SrHI (P4/nmm, tetragonal); HSE; computed smallest direct gap 4.20 eV; computed E_g (with SOC) 3.93 eV; computed E_g^dir (with SOC) 4.04 eV
pyrite-type MnTe2; HSE; computed smallest direct gap 0.67 eV
CdIn2Se4 (I-42m); r2SCAN+rVV10; computed smallest direct gap 1.27 eV; vs experiment: CdIn2Se4 (β): smallest direct gap 1.49 eV (300 K, unpolarized, absorption)
MnCr2WO8 (Cmmm); r2SCAN+U; computed smallest direct gap 0.79 eV; computed E_g (with SOC) 0.76 eV
Ba2Fe2As4O11 (I4/mcm); HSE; computed smallest direct gap 3.76 eV
Ru(NH3)4(HSO3)2 (P21/c, monoclinic); HSE; computed smallest direct gap 4.53 eV; computed E_g (with SOC) 4.49 eV
In2O(TeO3)2 (C2/c); HSE; computed smallest direct gap 4.13 eV; computed E_g (with SOC) 3.98 eV; computed E_g^dir (with SOC) 4.10 eV
Tl2CaOsO6 (C2/m, monoclinic); HSE; computed smallest direct gap 1.66 eV; computed E_g (with SOC) 0.26 eV; computed E_g^dir (with SOC) 1.57 eV
Sr5SiSb2 (Pnma, orthorhombic); HSE; computed smallest direct gap 0.93 eV; computed E_g (with SOC) 0.89 eV; computed E_g^dir (with SOC) 0.89 eV
C28H29ClCuN3O4 (P1); HSE; computed smallest direct gap 3.60 eV; computed E_g (with SOC) 3.59 eV
LiZnN (F-43m); HSE; computed smallest direct gap 1.90 eV; computed E_g (with SOC) 1.89 eV; vs experiment: band gap 1.91 eV (at an unstated temperature)
In3NpF7 (Cm, monoclinic); HSE; computed smallest direct gap 2.63 eV
CaPaV2O8 (I-4m2); HSE; computed smallest direct gap 1.54 eV
Pb4Te3I2 (C2/m, monoclinic); HSE; computed smallest direct gap 1.61 eV; computed E_g (with SOC) 0.68 eV; computed E_g^dir (with SOC) 0.84 eV
Cd4Be3Si3O12Se (P-43n, cubic); HSE; computed smallest direct gap 4.44 eV; computed E_g (with SOC) 4.39 eV
SnV2Cl6 (C2/m); HSE; computed smallest direct gap 3.10 eV; computed E_g (with SOC) 2.89 eV